{"compound": "Heusler ZrCo2Al", "method": "DFT (LDA)", "electronic DOS in a window of about ±0.4 eV centered on the Fermi energy [states/eV per atom]": 0.719, "near-EF spin polarization [%]": 13.42, "maximum atom-resolved spin moment [μ_B]": 0.369}
{"compound": "PdNi6", "space_group": "I4/mmm, #139", "system": "point defect Cd(Pd), 1 in 5", "method": "DFT-r2SCAN", "substitution energy [eV]": 0.14}
{"compound": "HfPtPdCu", "space_group": "I-4m2, #119", "method": "DFT-PBEsol", "average volume per atom [Å³ per atom]": 15.1}
{"compound": "fluorite-type CoSi2", "system": "point defect Cd(Si), 12.5% Cd", "method": "DFT-r2SCAN", "electronic DOS in a window of about ±0.4 eV centered on the Fermi energy [states/eV per atom]": 0.435}
{"compound": "Pb4SnSe4Te", "space_group": "R-3m", "system": "(11-20) surface, 8.7 Å film", "method": "DFT-HSE06", "E_vac − E_CBM [eV]": 3.42}
{"compound": "Hf6CN5", "space_group": "Cmmm, #65", "method": "DFT-HSE06", "remark": "doubtful: it includes the strain energy of another functional's geometry", "formation energy [eV atom⁻¹]": -1.69}
{"compound": "Zr4AuGaN2", "space_group": "P-6m2", "system": "neutral Ga-on-Zr antisite (site 1 of 2), 32-atom cell", "method": "DFT-r2SCAN", "electronic DOS in a window of about ±0.4 eV centered on the Fermi energy [states/eV per atom]": 0.443}
{"compound": "Pd3Cu3In2", "space_group": "Pmmm, #47", "method": "BEEF-vdW", "electronic DOS in a window of about ±0.4 eV centered on the Fermi energy [states/eV per atom]": 0.343}
{"compound": "Be2Zn5S4Se3", "space_group": "R3m, #160", "system": "point defect Zn(i)^{0}, 56-atom cell, from the pure elements", "method": "DFT-r2SCAN", "energy of formation [eV]": 4.07}
{"compound": "(1 0 0)-oriented Ag2HgGeSe4 surface", "space_group": "I-42m, #121", "system": "11.8 Å film", "method": "vdW-DF-C09", "calculated direct band gap [eV]": 0.845}
{"compound": "MgTe", "space_group": "R3m", "system": "Cl substituting for Te (site 3 of 3), 1 in 12", "method": "DFT-r2SCAN", "remark": "doubtful: the moment doesn't fit the electron count, so bands are partly filled on this k-mesh", "net spin magnetization integrated over the cell [μ_B]": 0.556, "maximum atom-resolved spin moment [μ_B]": 0.046}
{"compound": "zircon LuVO4", "system": "point defect Ni(V), 1 in 6", "method": "PBE0", "remark": "doubtful", "calculated widest DOS gap near the Fermi level EF [eV]": 0.891, "observed": "undoped LuVO4 (I41/amd): band gap 3.79 eV (normal-incidence reflectance maximum)"}
{"compound": "Ni3GaTe2", "system": "point defect Sn(Ga) in a sheet, 25% Sn", "method": "MS0", "electronic DOS in a window of about ±0.4 eV centered on the Fermi energy [states/eV per atom]": 0.556}
{"compound": "(1 1 0)-oriented WTiO4 surface", "space_group": "Pmc21, #26", "system": "3.6 Å film", "method": "DFT-r2SCAN", "E_vac − E_CBM [eV]": 4.35}
{"compound": "Cd6ZnSe3Te4", "space_group": "Cm", "system": "Sb substituting for Te (site 3 of 4), 25% Sb", "method": "DFT-HSE06", "calculated gap between the highest occupied and lowest unoccupied levels [eV]": 0.000}
{"compound": "(11-20)-oriented BaTlAs surface", "space_group": "P3m1, #156", "system": "6.9 Å film", "method": "HISS+SOC", "calculated direct band gap [eV]": 1.145}
{"compound": "ScNbGe", "space_group": "I4/mmm", "method": "PBEsol+DMFT", "calculated E_gap [eV]": 0.00}
{"compound": "EuSe2", "space_group": "Immm, #71", "method": "DFT-PBEsol", "average volume per atom [Å³ per atom]": 25.7}
{"compound": "Sc4Ru2GaSn", "space_group": "R-3m, #166", "system": "point defect Sc(Ga)^{0}, 32-atom cell, from the pure elements", "method": "PET-OMAD-S (machine-learned potential)", "energy of formation [eV]": 1.69}
{"compound": "Sr2Ir3CuGe4", "space_group": "C222", "method": "AM05", "electronic DOS in a window of about ±0.4 eV centered on the Fermi energy [states/eV per atom]": 0.580}
{"compound": "K2WCl4Br2", "space_group": "I4/m, #87", "method": "DFT-r2SCAN", "remark": "doubtful: the cells may be in different spin or electronic states, so their differences needn't come from the stated change", "electronic DOS in a window of about ±0.4 eV centered on the Fermi energy [states/eV per atom]": 0.820}
{"compound": "R-Nb2O5", "method": "DSH", "calculated widest DOS gap near the Fermi level EF [eV]": 4.944, "calculated gap between the highest occupied and lowest unoccupied levels [eV]": 4.944, "observed": "Nb2O5 (U3O8 type): band gap 3.3 eV"}
{"compound": "Mg7Sn", "space_group": "I4/mmm, #139", "system": "point defect Al(Sn), 1 in 9", "method": "optB88-vdW", "remark": "doubtful: it includes the strain energy of another functional's geometry", "substitution energy [eV]": 0.44}
{"compound": "Mg12InSn3", "space_group": "P4/mmm", "system": "neutral Sn-on-Mg antisite (site 3 of 5), 32-atom cell", "method": "DFT-HSE06", "electronic DOS in a window of about ±0.4 eV centered on the Fermi energy [states/eV per atom]": 0.314}